Mg3Ta8Os3Ir5Al3Sn5 [R3m, rhombohedral]
functional: r2SCAN meta-GGA
computed band gap: 0.98 eV

MgTa2O6 [C2/m, monoclinic]
functional: HSE06 hybrid DFT
computed band gap: 6.17 eV
measured: MgTa2O6 (P42/mnm): optical gap 4.28 eV (at an unstated temperature, from the absorption edge in transmission, on a single crystal)

PtBe3 [I4/mmm, tetragonal]
functional: HSE06 hybrid DFT
computed band gap: 0.00 eV

Cs6RbSiAs7S15 [P1, triclinic]
functional: HSE06 hybrid DFT
computed band gap: 2.71 eV

Ag5Sb4O12 [R3m]
functional: r2SCAN meta-GGA
computed band gap: 0.00 eV

Bi2O3(SeO4) [P21/c]
functional: HSE06 hybrid DFT
computed band gap: 1.99 eV

BiAl(AsO3)(BO3) [P21, monoclinic]
functional: DD-r²SCANH with spin-orbit coupling
computed band gap: 5.43 eV

LaOS [Cmce, orthorhombic]
functional: HSE06 hybrid DFT
computed band gap: 2.50 eV
measured: band gap 2.56 eV (powder, diffuse reflectance)

LaBiO4 [P21, monoclinic]
functional: HSE06 hybrid DFT
computed band gap: 2.17 eV

In18RuMoReO36 [P3, trigonal]
functional: HSEsol
computed band gap: 2.67 eV

CsRbSn2P2 [P3m1, trigonal]
functional: HSE06 hybrid DFT
computed band gap: 1.11 eV

CsRe8Te8Se8Cl31 [P1, triclinic]
functional: HSE06+D3
computed band gap: 1.77 eV

Cu2SnTe3 [Imm2, orthorhombic]
functional: r²SCAN+rVV10
computed band gap: 0.00 eV

GdAg8CuHg14Ga8S32 [P1, triclinic]
functional: HSE06 hybrid DFT
computed band gap: 1.23 eV

orthorhombic ZnSnN2 [Pna21, orthorhombic]
functional: r2SCAN meta-GGA
computed band gap: 0.53 eV

Co5BeGa4 [P4/mmm, tetragonal]
functional: r2SCAN meta-GGA
computed band gap: 0.00 eV